Simulation summary

LaPt3Au2 (#160) by r2SCAN => shear modulus 55 GPa, Young's modulus 149 GPa
Mg7Th2O11 (#129) by r²SCAN+U => shear modulus 105 GPa, Young's modulus 261 GPa
Ac2Zn2O5 (#62) by r²SCAN+U => shear modulus 51 GPa, Young's modulus 135 GPa
HfTi2O6 (#162) by r2SCAN => shear modulus 121 GPa, Young's modulus 309 GPa
T′-phase lanthanum copper oxide by r²SCAN+U => shear modulus 66 GPa, Young's modulus 170 GPa; vs experiment: La2CuO4 (Cmce): shear modulus 63 GPa (ceramic, corrected to zero porosity), Young's modulus 161.1 GPa (ceramic, corrected to zero porosity)
ZrSnTe (#129) by r2SCAN => shear modulus 57 GPa, Young's modulus 141 GPa
Zr5Ni2Pt3In3Sb2 (#5) by r2SCAN => shear modulus 52 GPa, Young's modulus 138 GPa
B2 nickel monoaluminide (#221) by r2SCAN => shear modulus 85 GPa, Young's modulus 220 GPa; vs experiment: shear modulus 71.5 GPa (B2, 298 K), Young's modulus 188 GPa (B2, polycrystal, 298 K, stoichiometric)
CsBa7Sc4Nb4O24 (#215) by r2SCAN => shear modulus 93 GPa, Young's modulus 232 GPa
Ti6RhGa (#53) by r2SCAN => shear modulus 52 GPa, Young's modulus 139 GPa
Sn3O2F2 (#36) by r²SCAN+rVV10 => shear modulus 13 GPa, Young's modulus 34 GPa
Pd2PtCu4 (R-3m) by r2SCAN => shear modulus 68 GPa, Young's modulus 182 GPa
silicon(IV) selenide (#122) by r2SCAN => shear modulus 3 GPa, Young's modulus 8 GPa
Ti2CN (#166) by r2SCAN => shear modulus 209 GPa, Young's modulus 502 GPa; vs experiment: Ti2CN (alloy, Fm-3m): Young's modulus 430 GPa (sound velocity)
NaLiSr4BiAsTe2 (#59) by r²SCAN+rVV10 => shear modulus 23 GPa, Young's modulus 56 GPa
Mg4PoSe3 (#166) by r2SCAN => shear modulus 40 GPa, Young's modulus 98 GPa
Pd8AuAl (#83) by r2SCAN => shear modulus 47 GPa, Young's modulus 130 GPa
CaAl4O7 (C2/c) by r2SCAN => shear modulus 49 GPa, Young's modulus 129 GPa
Ca6Bi2S3 (#12) by r²SCAN+rVV10 => shear modulus 21 GPa, Young's modulus 54 GPa
VO2F·H2O (#7) by r²SCAN+rVV10 => shear modulus 25.1 GPa, Young's modulus 63.1 GPa
BaMgSi (#129) by PBEsol => shear modulus 25 GPa, Young's modulus 61 GPa
Zr3Ti7Si6 (P-62m) by r2SCAN => shear modulus 99 GPa, Young's modulus 240 GPa
RbK3AcBi3S8 (R32) by r²SCAN+rVV10 => shear modulus 23 GPa, Young's modulus 56 GPa
Ta9TlGaTe4 (P4/mmm) by r2SCAN => shear modulus 30 GPa, Young's modulus 79 GPa